Crystal, Symmetry, System, Functional, Remark, Result, measured
AlB2-type scandium diboride, -, -, DFT (LDA), -, density of states N(E) averaged over approximately E_F ± 0.2 eV 0.310 states/eV per atom; average Fermi velocity 5.979 10⁵ m/s, -
AlCa3, P-6m2, -, MACE-MPA-0 (machine-learned potential), without LO-TO splitting, top zone-centre optical mode 234 cm⁻¹, -
ordered Mg0.5Zn0.5Se0.75Te0.25, C2, -, DFT-HSE06, -, V/N 26 Å³ per atom, -
BiYCu2O6, R3, -, PET-OMat-S (machine-learned potential), without LO-TO splitting, top zone-centre optical mode 507 cm⁻¹, -
RuVTiC, P-3m1, -, optB88-vdW, doubtful: it includes the strain energy of another functional's geometry, E_form -0.6 eV/atom, -
RuSn2, I4/mcm, -1% biaxial strain in the (110) plane, HISS, -, V/N 19 Å³ per atom, unstrained RuSn2 (I4/mcm): volume = 19.37 Å³/atom (diffraction)
SrGe2Cl6, C2/m, -, rVV10, -, theoretical VBM–CBM gap 2.7 eV, -
CoK2F2Br2, C2/m, -, TASK, -, total magnetic moment per atom 0.4 μ_B/atom, -
BaCdGa2Al, I-4m2, -, PET-MAD-S 1.6 (machine-learned potential), -, elastic stiffness constant C44 46.99 GPa; VRH Poisson's ratio 0.215; longitudinal wave velocity of the polycrystalline aggregate 4.066 km/s; S-wave velocity of the polycrystalline material 2.450 km/s; Debye characteristic temperature from elastic data 280.9 K, -
VTi3C2Sb2, P3m1, -, DFT-PBEsol, -, density of states N(E) averaged over approximately E_F ± 0.2 eV 0.510 states/eV per atom; arithmetic mean of the Voigt and Reuss shear moduli 79.06 GPa; aggregate Young's modulus Y (VRH) 203.1 GPa; elastic stiffness constant C11 248.4 GPa; elastic stiffness constant C12 140.1 GPa; elastic stiffness constant C13 92.79 GPa, -
NaCd2InSe2S2, Fmm2, -, DFT-r2SCAN, -, static relative permittivity 9, -
BaMnP, P4/nmm, -, DFT-HSE06, doubtful: it relaxed to a cell whose proportions differ from the given one's by over 8%, V/N 29 Å³ per atom, -
Sb2SnSe5, P1, -, rev-vdW-DF2, doubtful, hole effective mass (harmonic mean over directions) 1.064 m0, -
AuV4SiC2, P-6m2, -, DFT-PBEsol, -, lowest q = 0 optical phonon frequency ν_opt (minus sign if imaginary) 82.51 cm⁻¹; basal-plane ρ_e-ph at 300 K 27.85 μΩ·cm; phonon-induced electrical resistivity in the c direction at 300 K 48.05 μΩ·cm; λ_ep 0.381; electron mean free path at 300 K 4.402 nm, -
KPN2, Fd-3m, -, DFT-HSE06, -, V/N 13 Å³ per atom, -
NiSi2P3, Imm2, +1% [100] uniaxial strain, DFT-r2SCAN, -, V/N 17 Å³ per atom, -